compound; system; theory; cell volume per atom [Å^3/atom]; expt.
anatase TiO2; (001)-plane biaxial strain: +0.75%; CHGNet 0.3.0 (machine-learned potential); 11.8; unstrained TiO2 (I41/amd): volume 12.01 Å³/atom (diffraction)